Tl5V3O12 [Ia-3d]
functional: r2SCAN+U
crystal density: 7.38 g/cm3
ΔE vs. competing phases: 9 meV/atom

ZrTeSe2 [Pm]
functional: DFT-HSE06
electron Fermi-surface complexity factor calculated with the HSE06 hybrid functional: 4.9
HSE06 electron effective mass along the lightest direction: 0.09 m0
HSE06 conduction-band effective mass in the heavy-mass direction: 2.64 m0
minimum vertical separation between the two lowest conduction bands near the CBM (HSE06): 0.12 eV
assured HSE06 conduction-band complexity factor: 4.9
assured electron DOS mass m_de calculated with the HSE06 hybrid functional: 0.72 m0

Mo2Si2P5 [R3m]
functional: r2SCAN+D4
mean atomic volume: 18 Å3/atom

LiBe4V3N8 [P-4]
functional: DFT-r2SCAN
E_f: -1.0 eV atom⁻¹

RhCuSi [Pnma]
functional: DFT-r2SCAN
mean atomic volume: 12 Å3/atom

Fe8Sn (22-43) [R-3]
functional: DFT-r2SCAN
surface energy σ: 2.0 J/m2

NiSc6N4 (112) [I4/mmm], spin polarisation off
functional: DFT-r2SCAN
surface energy σ: 1.4 J/m2

Ti2NbCdB4 [P3m1]
functional: DFT-r2SCAN
E_f: -0.8 eV atom⁻¹

Cd2InAsS2 (100) [Cmc21]
functional: r2SCAN+rVV10
valence band maximum below the vacuum level: 5.7 eV

Pt4SeS3 [P2], (11-2) surface
functional: DFT-r2SCAN
surface energy σ: 1.0 J/m2

beta-Mo2N, start: r²SCAN
functional: G₀W₀@r2SCAN
Z(E_F) from r2SCAN-based G0W0: 0.72
quasiparticle band narrowing at the Fermi energy (G₀W₀ on top of r²SCAN): 3 %
occupied bandwidth from G₀W₀ on top of r²SCAN: 8.93 eV

GeO2 [P-31m]
functional: DFT-HSE06
mean atomic volume: 9 Å3/atom
lab value: GeO2 (P42/mnm): volume = 9.21 Å³/atom (diffraction)

GaZr6N4 [Cmcm]
functional: DFT-r2SCAN
rigidity modulus: 106 GPa
Young's modulus: 269 GPa

Ga2Ge2O7 [C2/m]
functional: a calculation of effective masses (r2SCAN on HSE06's structure, without spin-orbit coupling)
splitting between the top two valence bands at the VBM: 0.18 eV

Rb3Au4 [Cmcm]
functional: r2SCAN+rVV10
net magnetic moment μ: 0.0 Bohr magnetons per atom

Ag4Zn [I4/m]
functional: PBEsol, quasi-harmonic to first order
α_L (directional mean, 300 K, PBEsol): 18.9 ppm/K
thermodynamic Gruneisen parameter γ_th from PBEsol at T = 300 K: 2.58
isochoric thermal pressure coefficient at 300 K calculated with the PBEsol functional: 6.48 MPa/K